DFT results

compound, symmetry, case, functional, result, measured
SrThTe2, "R-3m, No. 166", -, r2SCAN+rVV10, energy of formation -1.52 eV per atom, -
ordered CoSe1.5S0.5, "R-3, No. 148", -, r2SCAN, energy of formation -0.33 eV per atom, -
alpha-BaZn2P2, -, -, r2SCAN, electronic permittivity by r2SCAN 10.97, -
Eu2CrTaO6, "Fm-3m, No. 225", -, HSE06, energy of formation -2.95 eV per atom, -
Cs2SrCaBi2, Pmc21, -, r2SCAN+rVV10, net moment 0.00 μB per atom, -
AsOBr3, "Pnma, No. 62", -, r2SCAN+D4, energy of formation -0.50 eV per atom, -
TbCu3S3, R-3, -, HSE06, energy of formation -1.05 eV per atom, -
NiMnF4, "Cmmm, No. 65", -, r2SCAN+U, energy of formation -2.62 eV per atom, -
Ca3CrS4, "Cmce, No. 64", -, r2SCAN+rVV10, energy of formation -2.04 eV per atom, -
ZnFe2TcO6, "R3, No. 146", -, r2SCAN, volume 10.4 Å³ per atom, -
Mg2NiH4, "C2/m, No. 12", -, r2SCAN, volume 9.2 Å³ per atom, volume = 9.81 Å³/atom (diffraction)
Ag2ZrIn, "Fm-3m, No. 225", -, r2SCAN, shear modulus 28 GPa; Young's modulus 79 GPa, -
NaLi3GeO4, Ama2, -, PBE, volume 10.8 Å³ per atom, "NaLi3GeO4 (I41/a): volume = 10.90 Å³/atom (293 K, diffraction)"
Cs2CoO2, "C2/c, No. 15", -, r2SCAN, calculated least direct gap 1.39 eV, -
double perovskite Cs2BiCuCl6, Fm-3m, -, r2SCAN+rVV10, bulk modulus 37 GPa, -
Fe3CrO6, "C2, No. 5", -, r2SCAN+U, largest atomic moment 3.90 μB; magnetisation 0.21 T; lead of parallel spins over the best other order -226 meV per magnetic atom, -
Ca3Ni2Rh7B6, "Cmmm, No. 65", NSP calculation, r2SCAN, density 7.48 g/cm³; cohesive energy 5.62 eV/atom; states at Fermi level 0.381 per eV per atom, -
rock-salt LuS, "Fm-3m, No. 225", -, r2SCAN, energy of formation -2.07 eV per atom, "formation enthalpy = -2.159 eV/atom (powder, 298 K, Knudsen effusion mass spectrometry with Gibbs-Duhem integration)"
NaCrVF6, "Pc, No. 7", -, r2SCAN, density 3.56 g/cm³; energy above competing phases 15 meV/atom; cohesive energy 4.69 eV/atom, -
SmAlO3, "R-3c, No. 167", -, PBE, shear modulus 119 GPa; Young's modulus 294 GPa, "SmAlO3 (perovskite, Pnma): shear modulus = 123 GPa (isotropic aggregate)"
NaRhGe2O6, "R3, No. 146", -, "a learned potential, on a structure that the potential relaxed and DFT didn't", "volume by a learned potential, on a structure that it relaxed and DFT didn't 9.93 Å³ per atom; formation energy by a learned potential, on a structure that it relaxed and DFT didn't -1.665 eV per atom; energy above rivals by a learned potential, on a structure that it relaxed and DFT didn't 96 meV per atom", -
RbPt2S3, "R-3m, No. 166", -, r2SCAN, shear modulus 16.9 GPa; Young's modulus 44 GPa, -
KMnSn, "P4/nmm, No. 129", -, PBE, energy of formation 0.09 eV per atom, -
Nb6SbTe, "Pm-3, No. 200", -, r2SCAN, density 9.14 g/cm³; energy above competing phases 1 meV/atom; cohesive energy 5.74 eV/atom; states at Fermi level 0.41 per eV per atom, -
Sr2ZnTl, "Fm-3m, No. 225", -, r2SCAN, net moment 0.00 μB per atom, -
MnP-type CoP, -, -, r2SCAN, energy of formation -0.51 eV per atom, formation enthalpy = -35 kcal/mol (298 K)
Lu2Mn2Se5, "C2/m, No. 12", -, r2SCAN+rVV10, calculated band gap 1.30 eV, -
ZnSi4P4Br2, "Pm, No. 6", -, r2SCAN+rVV10, volume 21.6 Å³ per atom, -
Ba3Os2O9, "R3m, No. 160", -, PBE, largest atomic moment 0.41 μB; magnetisation 0.00 T; size of the spin polarisation at Fermi level 0.0 %; lead of parallel spins over the best other order -2.6 meV per magnetic atom, -
ordered Ga0.8Al0.2As, "I-4m2, No. 119", -, r2SCAN, energy of formation -0.49 eV per atom, -
YAg3, "I4/mmm, No. 139", -, r2SCAN, net moment 0.00 μB per atom, -
CaBe(CO3)2, P-4, -, r2SCAN, bulk modulus 36 GPa, -